Computed values

Formula  Space group  Case  observed  Method  Remark  Result
orthopyroxene ZnSiO$_3$  -  -  -  PBE0  -  bandgap calculated with the PBE0 hybrid functional 6.28 eV
lithium niobium oxide LiNbO$_3$  Pna2$_1$  -  LiNbO3 (R-3): highest zone-centre phonon = 738 cm⁻¹ (powder, Raman scattering)  r2SCAN  -  maximum zone-center phonon frequency without the nonanalytic correction 894 cm-1; scattering efficiency S of the strongest band at Raman shifts from 120 to 400 cm⁻¹ 1103.3 10⁻⁹ per cm and steradian; fraction of the full spectrum's integrated Raman intensity due to the strongest line from 120 to 400 cm⁻¹ 17 %; combined scattering efficiency of all Raman peaks from 120 to 400 cm⁻¹ (longitudinal optical phonons omitted) 3955.4 10⁻⁹ per cm and steradian
KMo2O4  P-1  -  -  HSE06  -  cell volume per atom 13.6 Å³ per atom
cobalt beryllium silicide Co$_3$BeSi$_4$  P4/mmm  -  -  PBEsol  -  shear elastic modulus 106 GPa; elastic modulus 268 GPa
Ta$_2$CN  P6$_3$/mmc  -  -  r2SCAN  -  density 14.75 g/cc; energy above the lowest-energy combination of other phases 68 meV per atom; E$_{coh}$ per atom 8.03 eV/atom; electronic density of states at the Fermi level N(E$_F$) 0.39 per eV per atom
TaOBr3  P21/m  -  -  PBEsol  without LO-TO splitting  highest phonon wavenumber at q = 0 (without LO–TO splitting) 458 cm-1
RbCa$_2$Y$_3$In$_2$Te$_8$  C2/m  -  -  r2SCAN  -  density 5.05 g/cc; energy above the lowest-energy combination of other phases 38 meV per atom; E$_{coh}$ per atom 3.96 eV/atom
Zn$_2$SbI  I$\bar{4}$2d  -  -  HSE06+D3  -  formation energy from the elements -0.21 eV/atom
Mg$_4$InGa$_3$Sb$_4$Se$_4$  Pm  -  -  r²SCAN+rVV10  -  shear elastic modulus 22 GPa; elastic modulus 58 GPa
Sc$_2$SnSbTe$_2$  P$\bar{4}$m2  (001) face  -  r²SCAN+rVV10  -  work function φ 5.44 eV
HfSiO4  I41/amd  -  linear thermal expansion coefficient = 3.6 10⁻⁶/K (298 to 1573 K, XRD)  r²SCAN, quasi-harmonic to first order  -  r²SCAN orientation-averaged coefficient of linear thermal expansion at 300 K 2.8 ×10⁻⁶ K⁻¹; r2SCAN average linear TEC in the range 300–1000 K 3.9 ×10⁻⁶ K⁻¹; mode-averaged Grüneisen parameter at 300 K calculated with the r²SCAN functional 0.76; (∂P/∂T)_V at 300 K (r2SCAN) 1.93 MPa/K
SrCu3O4  Pm-3n  -  -  r2SCAN  -  cell volume per atom 11.4 Å³ per atom
Cu$_4$Si$_5$S$_8$  I$\bar{4}$m2  -  -  HSE06  -  calculated energy band gap 3.16 eV
PON  I41/a  -  -  r²SCAN, from the elastic constants  -  longitudinal elastic wave velocity of the polycrystalline aggregate 4.99 km s⁻¹; transverse elastic wave velocity v$_t$ of the polycrystalline material 3.78 km s⁻¹; Debye temperature θ$_D$ calculated from elastic constants 455 K
Ca$_7$(CN$_2$)$_3$F$_8$  C2/m  (100) face  -  r2SCAN  -  surface energy 0.40 J/m²
zinc titanium tungsten oxide ZnTiWO$_6$  P2$_1$  -  -  r2SCAN  -  calculated minimum direct band gap 3.74 eV; calculated band gap including spin-orbit coupling 3.61 eV
Sr2MgSbO6  Fm-3m  -  -  r2SCAN  -  calculated energy band gap 0.00 eV
Al4Ge3O12  Pnma  -  -  HSE06  -  net magnetization 0.00 μB per atom
CdIn2Cl6  P312  -  -  r²SCAN+rVV10  -  bulk modulus 21 GPa
potassium thallium rhenium oxide KTlRe$_2$O$_8$  P2$_1$  -  -  HSE06  -  calculated energy band gap 4.58 eV
ZnSc4Ge3O4  P-4m2  (203) surface  -  PBEsol  -  surface energy 1.01 J/m²
strontium calcium aluminum silicide SrCa$_3$Al$_3$Si$_5$  P3m1  -  -  r2SCAN  -  energy above the lowest-energy combination of other phases 42 meV per atom; electronic density of states at the Fermi level N(E$_F$) 0.30 per eV per atom
Cu4TiSe4  R3m  temperature: 300  -  Boltzmann equation in PET-MAD, on a structure that the potential relaxed and DFT didn't  -  fractional contribution of the wave-like channel to κ$_{ph}$ at T = 300 K from the BTE using a machine-learning potential (MLP) 8.04 %; four-phonon scattering fraction for heat-carrying phonons at 300 K (BTE, MLIP) 14.6 %; phonon MFP at 50% of cumulative κ$_L$ at 300 K from the Boltzmann transport equation with an MLIP 46.2 nm; κ$_L$ along a at 300 K (MLIP, BTE) 1.64 W m⁻¹ K⁻¹; κ$_L$ along b at 300 K (BTE, MLIP) 1.64 W m⁻¹ K⁻¹; κ$_L$ along c at 300 K (MLIP-BTE) 1.19 W m⁻¹ K⁻¹
PdGa  P213  -  -  r2SCAN  -  bulk modulus 148 GPa
magnesium zinc oxide Mg$_2$ZnO$_3$  P$\bar{3}$m1  temperature: 300, grain: 20  -  r2SCAN  -  c-axis lattice thermal conductivity at 300 K from the Boltzmann transport equation with r2SCAN 8.75 W m⁻¹ K⁻¹
Ba$_2$WO$_4$(O$_2$)  P2$_1$/c  -  -  r²SCAN+rVV10  -  cell volume per atom 17.8 Å³ per atom
Ba2Sr2AlAsO8  Pc  temperature: 300  -  Boltzmann equation in PET-MAD, on a structure that the potential relaxed and DFT didn't  -  fractional contribution of the wave-like channel to κ$_{ph}$ at T = 300 K from the BTE using a machine-learning potential (MLP) 48.87 %; four-phonon scattering fraction for heat-carrying phonons at 300 K (BTE, MLIP) 18.6 %; phonon MFP at 50% of cumulative κ$_L$ at 300 K from the Boltzmann transport equation with an MLIP 3.1 nm; κ$_L$ along a at 300 K (MLIP, BTE) 0.90 W m⁻¹ K⁻¹; κ$_L$ along b at 300 K (BTE, MLIP) 0.92 W m⁻¹ K⁻¹; κ$_L$ along c at 300 K (MLIP-BTE) 0.76 W m⁻¹ K⁻¹
Mg$_2$OS  Pmmn  -  -  HSE06  -  highest principal lattice thermal conductivity at 300 K from the Peierls–Boltzmann equation with the HSE06 hybrid functional 11.13 W m⁻¹ K⁻¹
cobalt gallium oxide Co$_4$Ga$_2$O$_9$  P$\bar{3}$c1  -  -  r2SCAN  -  bulk modulus 260 GPa
LiAgGaAlO$_4$  Pc  -  -  HSE06  -  calculated minimum direct band gap 3.22 eV
scandium cadmium oxide Sc$_2$Cd$_2$O  Fd$\bar{3}$m  (211) face  -  r²SCAN+rVV10  -  work function φ 3.21 eV
intermetallic CaBi  P6$_3$/mmc  -  -  rev-vdW-DF2  -  density 6.03 g/cc; energy above the lowest-energy combination of other phases 17 meV per atom; electronic density of states at the Fermi level N(E$_F$) 0.28 per eV per atom